First-principles data

Q: What does r²SCAN give for Hf3Pt4Sb4 (P-43m)?
A: The cell volume per atom is 23 A^3/atom.

Task: estimate the r²SCAN result for Cs2O3Te (P321).
Answer: cell volume per atom 27 A^3/atom

Q: What does GGA-PBE give for BInTi2 (P6_3/mmc)?
A: The cell volume per atom is 16 A^3/atom.

Q: What does r²SCAN give for Th2Hg (I4/mcm)?
A: The cell volume per atom is 30 A^3/atom.
Experiment gives it a volume of 29.13 Å³/atom (diffraction).

Q: What does GGA-PBE give for CsCl-type HgMg?
A: The cell volume per atom is 21 A^3/atom.
As measured, it has a volume of 20.35 Å³/atom (diffraction).

Task: estimate the r²SCAN result for Ag6GaO2 (P-3m1) (nonmagnetic calculation).
Answer: cell volume per atom 15 A^3/atom

Task: estimate the r²SCAN result for CPbSc2 (P6_3/mmc).
Answer: cell volume per atom 19 A^3/atom

Task: estimate the r2SCAN+rVV10 result for NbNiTl (F-43m).
Answer: cell volume per atom 18 A^3/atom

Task: estimate the r²SCAN result for Be2Ni3Si4 (Pnnm).
Answer: cell volume per atom 12 A^3/atom

Task: estimate the r²SCAN result for MoTcZr2 (Fm-3m).
Answer: cell volume per atom 18 A^3/atom

Q: What does GGA-PBE give for D022 Al3V (I4/mmm)?
A: The cell volume per atom is 15 A^3/atom.

Q: What does r2SCAN+rVV10 give for CsLiBeCl4 (I-4)?
A: The cell volume per atom is 28 A^3/atom.

Q: What does r²SCAN give for GeNOTh2 (P3m1)?
A: The cell volume per atom is 20 A^3/atom.

Q: What does r2SCAN+rVV10 give for AcBiBr6 (P-6)?
A: The cell volume per atom is 31 A^3/atom.

Task: estimate the r²SCAN result for BaP4Pt2 (I4/mmm).
Answer: cell volume per atom 20 A^3/atom

Task: estimate the r2SCAN+rVV10 result for KSbSn (R3m).
Answer: cell volume per atom 36 A^3/atom
In experiments on KSbSn (P63mc), the volume is 35.89 Å³/atom (diffraction).